How well do first-principles methods describe PbMo6S8 (R-3)?

### Density
| source | value | notes |
|---|---|---|
| DFT (r2SCAN) | 5.99 g/cm³ | calculated |
| DFT (PBEsol) | 6.325 g/cm³ | calculated |
| DFT (PBE) | 5.98 g/cm³ | calculated |
| expt. | 6.18 g/cm³ | Chevrel |

### Lattice constant a
| source | value | notes |
|---|---|---|
| DFT (PBE) | 9.295 Å | calculated |
| DFT (PBEsol) | 9.087 Å | calculated |
| expt. | 9.198 Å | diffraction |
| expt. | 9.2 Å | rhombohedral, hexagonal axes |

### Lattice constant c
| source | value | notes |
|---|---|---|
| DFT (PBE) | 11.56 Å | calculated |
| DFT (PBEsol) | 11.45 Å | calculated |
| expt. | 11.43 Å | - |
| expt. | 11.442 Å | diffraction |